DFT results

Within GGA-PBEsol, the (110) face of zinc-blende aluminum phosphide (film thickness 15.5 Å) is found to have a surface energy of 1.00 J/m².
NbTa (space group Pm-3m, no. 221) was studied in SevenNet-l3i5 (machine-learned potential), where its longitudinal speed of sound in a polycrystal equals 4.002 km/s, its transverse speed of sound in a polycrystal equals 0.917 km/s and its elastic Debye temperature equals 118.3 K. Experimentally, NbTa (alloy, Im-3m) has a Debye temperature of 260 K (calorimetric, low-temperature specific heat).
Within GGA-PBEsol, a neutral O vacancy (next to 2 Ge and 1 Sn) in SnGeO4 (space group P2/c) (24-atom cell) is found to have a calculated widest gap near the Fermi level of 1.463 eV and a calculated gap between filled and empty levels of 1.463 eV.
Within PBE+D3(BJ), Mo<sub>2</sub>S<sub>3</sub>Te (space group P3m1, no. 156) is found to have a lattice constant a of 3.229 Å and a lattice constant c of 12.45 Å.
Within r²SCAN, the (100) face of hafnium oxide (space group C2/m, no. 12) (film thickness 12.6 Å) is found to have an electron affinity of 1.85 eV. Measurements on HfO2 (phase not stated) find an electron affinity of 2.5 eV.
Within r²SCAN, BaPd<sub>2</sub>SbBi (space group Pmm2, no. 25) is found to have a density of states within about 0.4 eV of the Fermi level of 0.498 states/eV per atom.
Within GGA-PBE, the (010) surface of Be3ZnO4 (space group Amm2) (6.8 Å film) is found to have an ionization energy of 4.38 eV.
A neutral scandium vacancy (VSc) in InScYN<sub>3</sub> (space group Pmmm, no. 47) (24 atoms per supercell, pure elements as reference) was studied in SevenNet-l3i5+D3(BJ) (machine-learned potential), where its formation energy equals 7.67 eV.